Calculated properties

Formula & Symmetry & System & Theory & V/N [Å3/atom] & expt. \\
\hline
ordered Sn$_{0.5}$Ge$_{0.5}$ & F-43m & - & r2SCAN meta-GGA & 29 & - \\
In$_{5}$GaPBi$_{5}$ & Pmm2 & - & PBE+D3 & 29 & - \\
Cs$_{2}$Cu$_{2}$Cl$_{3}$Br$_{3}$ & Cm & +1.6% uniaxial strain along [010] & DFT (PBEsol) & 28 & - \\
PdNiGeSi & Pmc2$_{1}$ & - & DFT (PBE) & 14 & - \\
GdRu$_{2}$Ge$_{2}$ & I4/mmm & - & DFT (PBEsol) & 17 & - \\
Ca$_{6}$PSbCl$_{6}$ & P4/mmm & - & PET-OMAD-S (machine-learned potential) & 27 & - \\
InCuO & Aem2 & -1% uniaxial strain along [100] & SevenNet-0 (machine-learned potential) & 17 & - \\
rubidium hexafluoronickelate(IV) & Fm-3m & +2% biaxial strain in the (001) plane & PET-OMat-S+D3(BJ) (machine-learned potential) & 17 & unstrained Rb2NiF6 (Fm-3m): volume = 16.83 Å³/atom (diffraction) \\
KLiSb$_{2}$F$_{12}$ & R-3m & - & DFT (PBEsol) & 19 & - \\
fluorite-type cobalt disilicide & - & - & GFN1-xTB (tight binding) & 14 & volume = 12.87 Å³/atom (diffraction) \\
Cd$_{3}$S$_{2}$Se & P3m1 & +1% uniaxial strain along [0001] & DFT (PBEsol) & 26 & - \\
cubic BaSnO3 & Pm-3m & - & PET-OMAD-S (machine-learned potential) & 14 & volume = 13.87 Å³/atom (diffraction) \\